| Formula | Symmetry | System | Method | Remark | Volume per atom [Å^3/atom] | observed |
|---|---|---|---|---|---|---|
| VTaSe4 | P-6m2 | -1.6% biaxial strain in the (0001) plane | PBE+D3(BJ) | - | 19.4 | - |
| cerium bismuth oxide Ce2BiO2 | I4/mmm | biaxial ε_∥ = -3%, (100) plane | PBEsol | - | 19.4 | unstrained Ce2BiO2 (I4/mmm): volume = 22.35 Å³/atom (diffraction) |
| ordered Sn0.125Si0.875 | P3m1 | - | PBEsol | - | 21.6 | - |
| PbZnSSe | P4/mmm | - | PBEsol | - | 22.3 | - |
| vanadium(II) fluoride | P42/mnm | biaxial ε_∥ = +1%, (001) plane | MACE-MPA-0 (machine-learned potential) | - | 13.2 | unstrained VF2 (P42/mnm): volume = 12.44 Å³/atom (diffraction) |
| magnesium sulfide MgS2 | P63/mmc | - | PBEsol+D3(BJ) | - | 19.6 | - |
| GeSb2Se2Te2 | I-4m2 | - | r2SCAN | - | 28.5 | - |
| 3R-molybdenum disulfide | R3m | under an applied pressure of 6 GPa | GFN1-xTB (tight binding) | - | 16.3 | MoS2 (R3m) at ambient pressure: volume = 17.61 Å³/atom (diffraction) |
| Co2Pd4Ge2Si | Pm | - | PET-OMat-S (machine-learned potential) | - | 14.3 | - |
| Ca2SrPBi | P4/mmm | - | LDA | - | 30.1 | - |
| Sn2I3Br3 | Pm | - | PBE+D3(BJ) | - | 36.6 | - |
| SrHfNi4Si4 | C2/m | -1.5% biaxial strain in the (010) plane | MACE-MPA-0 (machine-learned potential) | - | 14.7 | - |
| calcium titanium nickel oxide Ca2TiNiO6 | P4/mmm | - | PBEsol | - | 10.6 | - |
| Ag2CuSn intermetallic | Pmn21 | - | PBEsol | - | 16.8 | - |
| ordered Ga0.5Al0.5 | Aem2 | - | PBE | - | 20.0 | - |
| niobium phosphide | Fm-3m | - | PBE | - | 16.4 | - |
| TiSi4C5 | R3m | - | PET-OMat-S (machine-learned potential) | - | 11.0 | - |
| CdZnSSe | R3m | - | Stillinger-Weber (force field) | - | 23.6 | - |
| cassiterite (tin dioxide) | - | uniaxial strain ε = -0.8% along [001] | PBEsol | - | 12.1 | unstrained SnO2 (P42/mnm): volume = 11.92 Å³/atom (diffraction) |
| lanthanum ruthenium silicide LaRu3Si2 | P6/mmm | - | PET-OMat-S (machine-learned potential) | doubtful: it relaxed to a cell whose proportions differ from the given one's by over 8% | 16.9 | LaRu3Si2 (P63/m): volume = 16.55 Å³/atom (diffraction) |
| gallium phosphide | R-3m | biaxial ε_∥ = -0.8%, (10-10) plane | CHGNet 0.3.0 (machine-learned potential) | - | 20.9 | unstrained GaP (F-43m): volume = 20.24 Å³/atom (diffraction) |
| B2NP | P3m1 | biaxial ε_∥ = +1%, (11-20) plane | PBE | - | 9.0 | - |
| alpha-titanium | P63/mmc | uniaxial strain ε = +1.5% along [0001] | PBE | - | 17.5 | unstrained Ti (P63/mmc): volume = 17.64 Å³/atom (diffraction) |
| IrPdGeSi | Pmn21 | - | PET-OMat-S (machine-learned potential) | - | 15.5 | - |